First-principles data

Formula, Space group, Theory, Result, lab value
CsCl-type ZrIr, -, AM05, unit cell dimension a 3.263 Å, a = 3.318 Å (B2)
NH4Cl, P-43m, r2SCAN+rVV10, unit cell dimension a 3.798 Å, -
Ti3AlC2, P63/mmc, optB88-vdW, unit cell dimension a 3.080 Å; c 18.605 Å, "a = 3.07, c = 18.57 Å (MAX phase)"
trirutile zinc antimonate, -, r2SCAN+D4, unit cell dimension a 4.668 Å; c 9.279 Å, "a = 4.66, c = 9.24 Å (tetragonal)"
Ba3V4O13, C2/c, HSE06, unit cell dimension a 15.832 Å; cell length b 8.953 Å; c 10.303 Å; angle between the a and c axes 110.15 degrees, "a = 16.107, b = 8.949, c = 10.171 Å (powder XRD, on the paper's own axes)"
CeIn3, Pm-3m, LAK, unit cell dimension a 4.828 Å, a = 4.68 Å (AuCu3 type)
EuWO4, I41/a, LDA, unit cell dimension a 5.262 Å; c 11.286 Å, "a = 5.411, c = 11.936 Å (scheelite type)"
LaOs2, P63/mmc, PBE+D3, unit cell dimension a 5.339 Å; c 9.175 Å, "a = 5.419, c = 9.083 Å (MgZn2 type (C14))"
Fe3Al2Si4, Cmcm, PBEsol, unit cell dimension a 3.629 Å; cell length b 12.101 Å; c 9.975 Å, "a = 3.669, b = 12.385, c = 10.147 Å (293 K, diffraction, on the paper's own axes)"
K2B4O7 (potassium tetraborate), P-1, PBE, unit cell dimension a 6.561 Å; cell length b 9.808 Å; c 10.531 Å; lattice angle α 89.21 degrees; angle between the a and c axes 77.40 degrees; interaxial angle gamma 78.99 degrees, -
LuSi (lutetium monosilicide), Cmcm, BEEF-vdW, unit cell dimension a 4.155 Å; cell length b 10.273 Å; c 3.752 Å, "a = 4.15, c = 3.75 Å (on the paper's own axes)"
rhombohedral chromium(III) bromide, -, vdW-DF3-opt2, unit cell dimension a 6.308 Å; c 18.094 Å, "a = 6.26, c = 18.2 Å (hexagonal cell)"